Ir5 Mo1 (Cmmm), at 4 gigapascals | HSE12s | cell volume per atom: 13.9 A^3/atom
Al1 Ir4 Si2 Sn1 Sr4 (I4mm) | MACE-MPA-0 (machine-learned potential) | bulk modulus: 42 GPa
ordered Mg0.4Cd0.6S0.2Se0.8 (R3m) | DFT-PBEsol (remark: doubtful) | mean clamped-ion dielectric constant: 6.232 | directionally averaged long-wavelength refractive index: 2.496
Cd2 Hg1 Pb1 S1 Te3 (Pm) | DFT-r2SCAN (remark: doubtful: the cell and its end members may not have kept one structure) | alloy formation enthalpy from the Pm parent compounds Cd3HgSTe3 and Pb3HgSTe3: 18.82 meV/atom
As1 Ga2 In1 N2 (Imm2), (001) in-plane biaxial strain of +1.5% | r2SCAN+D4 | D(E) averaged from about 0.2 eV below to about 0.2 eV above EF: 0.093 states/eV per atom
Zr4GeC2As (P-6m2) | PET-OMAD-S (machine-learned potential) (remark: without LO-TO splitting) | highest optical phonon frequency at Γ: 550 cm-1
ordered Cd0.25Hg0.25Zn0.5Te (Cm), uniaxial strain ∥ [100]: -1% | DD-RSH-CAM | theoretical direct gap Eg,dir: 1.425 eV
C1 V6 Zn2 (I4/mmm) | PET-OMat-S (machine-learned potential) | cell volume per atom: 12.9 A^3/atom
VAu7 (Fm-3m) | DFT-HSE06 | formation energy from the elements: -0.06 eV per atom
Ba2LaBiO6 (C2/m) | DFT-r2SCAN | formation energy from the elements: -2.60 eV per atom
AgCu2AsS4 (I-42m) | DFT-HSE06 | theoretical band-gap energy: 1.21 eV
As2 Y1 Zr1 (C2/m) | DFT-PBEsol | theoretical band-gap energy: 0.00 eV
perovskite bismuth indate (Pna2_1), (001) in-plane biaxial strain of +1.2% | mBEEF | theoretical direct gap Eg,dir: 3.464 eV
SrZrO3 (strontium zirconium oxide) (R-3) | DFT-PBEsol | cell volume per atom: 14.7 A^3/atom; vs observed: SrZrO3 (Pnma): volume = 13.79 Å³/atom (diffraction)
Pd3 W1 (I4/mmm) | DFT-HSE06 (remark: without LO-TO splitting) | highest optical phonon frequency at Γ: 233 cm-1
ordered Cs0.5Na0.5S (Imm2) | AM05 | theoretical direct gap Eg,dir: 1.873 eV
open-framework elemental silicon (Si24), (010) in-plane biaxial strain of -0.5% | DFT (LDA) | lowest q = 0 optical phonon frequency ν_opt (minus sign if imaginary): 52.59 cm-1
ordered CrIn0.5Ga0.5O4 (Imm2) | DFT-r2SCAN | lowest q = 0 optical phonon frequency ν_opt (minus sign if imaginary): -281.9 cm-1
C3 Si1 Ta4 (Pmm2), keeping the Mo4C3Si lattice | HISS+SOC | D(E) averaged from about 0.2 eV below to about 0.2 eV above EF: 0.483 states/eV per atom
Cs5AuI4 (I4/mmm) | r2SCAN+D3(BJ) | cell volume per atom: 55.6 A^3/atom
Au2 Cl1 Cs3 H1 Rb1 (Pm) | DFT-PBEsol | cell volume per atom: 39.7 A^3/atom
Ru1 Se1 Te1 (Pmn2_1) | PET-OMat-S (machine-learned potential) | cell volume per atom: 21.1 A^3/atom
Ge2 La1 Ni1 Sn1 (I4mm) | DFT-PBEsol | formation energy from the elements: -0.61 eV per atom
Ga1 Pt2 Sb1 Zr2 (I-42d), uniaxial strain ∥ [110]: +2.4% | DFT-r2SCAN | cell volume per atom: 20.9 A^3/atom
AlB2-type niobium diboride, (10-10) in-plane biaxial strain of -1.6% | DFT-r2SCAN | lowest q = 0 optical phonon frequency ν_opt (minus sign if imaginary): 426.7 cm-1
La2 Ni1 Rh3 (R-3m) | DFT-PBEsol | formation energy from the elements: -0.62 eV per atom
Al1 As2 Ga2 P1 (I-4m2), (001) in-plane biaxial strain of -0.8% | DFT-PBEsol | theoretical band-gap energy: 1.30 eV
CsK3H4 (I4/mmm), +2.4% biaxial strain in the (001) plane | DFT-r2SCAN | ε(0): 14.4
Ba1 Cu2 Mg2 (I4/mmm), +1.5% [001] uniaxial strain, lateral dimensions fixed | r2SCAN+SOC | D(E) averaged from about 0.2 eV below to about 0.2 eV above EF: 0.535 states/eV per atom | energy difference ΔE with respect to the unstrained lattice: 0.931 meV/atom | σ_uniaxial (tensile > 0): 0.871 GPa
Y2Si2Se7 (C2/m) | DFT-PBEsol | formation energy from the elements: -0.89 eV per atom
ordered CdAs1.25P0.75 (P2) | DFT-r2SCAN | ρ_calc: 5.229 g/cm³ | mean nearest-neighbor separation: 2.435 Å | lattice parameter along the a axis: 4.623 Å | b-axis lattice constant: 8.144 Å | lattice constant c: 7.735 Å | β (conventional cell): 90.29 degrees
CaC2-type barium dioxide, (110) in-plane biaxial strain of -3% | DFT-PBEsol | energy difference ΔE with respect to the unstrained lattice: 18.27 meV/atom | half-trace of the in-plane stress tensor (compression negative): -6.295 GPa